DFT results

antiperovskite Mn3GaC / PBE / net magnetic moment μ: 0.81 μB per atom; vs experiment: saturation moment per atom = 0.6622 μB (powder, in a saturating field, 4.2 K, high-field magnetisation)